{"compound": "CuIrO2", "space_group": "P-6m2", "method": "DFT (r2SCAN)", "net magnetic moment μ [μ_B/atom]": 0.0}
{"compound": "LiFeSeS", "space_group": "Pna2_1", "method": "r²SCAN+rVV10", "net magnetic moment μ [μ_B/atom]": 0.0}
{"compound": "Lu2CoRu3", "space_group": "R-3m", "method": "DFT (r2SCAN)", "net magnetic moment μ [μ_B/atom]": 0.1}
{"compound": "Y2RuO5", "space_group": "C2/m", "method": "DFT (r2SCAN)", "remark": "the magnetic order is undecided", "net magnetic moment μ [μ_B/atom]": 0.0}
{"compound": "CaNiIn2O5", "space_group": "Pmc21", "method": "r²SCAN+U", "remark": "the magnetic order is undecided", "net magnetic moment μ [μ_B/atom]": 0.0}
{"compound": "Mg3BiAs2P", "space_group": "P6_3/mmc", "method": "r²SCAN+rVV10", "net magnetic moment μ [μ_B/atom]": 0.0}
{"compound": "TiCrMnC", "space_group": "P4/mmm", "method": "DFT (r2SCAN)", "net magnetic moment μ [μ_B/atom]": 0.4}
{"compound": "Sr2CuNiCoFeN4", "space_group": "P4mm", "method": "DFT (r2SCAN)", "remark": "the magnetic order is undecided", "net magnetic moment μ [μ_B/atom]": 0.5}
{"compound": "Heusler Co2FeGe", "space_group": "Fm-3m", "method": "revTPSS", "net magnetic moment μ [μ_B/atom]": 1.4, "expt.": "net moment 1.44 μB/atom"}
{"compound": "PaNiAg4", "space_group": "Pmmn", "method": "DFT (r2SCAN)", "remark": "the magnetic order is undecided", "net magnetic moment μ [μ_B/atom]": 0.0}
{"compound": "ZnAl2Se4", "space_group": "C2/m", "method": "DFT (r2SCAN)", "net magnetic moment μ [μ_B/atom]": 0.0}
{"compound": "KBi2", "space_group": "C2/m", "method": "r²SCAN+rVV10", "net magnetic moment μ [μ_B/atom]": 0.0}
{"compound": "Co2VSi", "space_group": "Fm-3m", "method": "DFT (r2SCAN)", "net magnetic moment μ [μ_B/atom]": 0.8}
{"compound": "Zr5BN4", "space_group": "I4/m", "method": "DFT (r2SCAN)", "net magnetic moment μ [μ_B/atom]": 0.0}
{"compound": "CuZnCoFeS4", "space_group": "P-421m", "method": "r²SCAN+rVV10", "net magnetic moment μ [μ_B/atom]": 0.0}
{"compound": "Mg3Au", "space_group": "Pmmn", "method": "DFT (r2SCAN)", "net magnetic moment μ [μ_B/atom]": 0.0}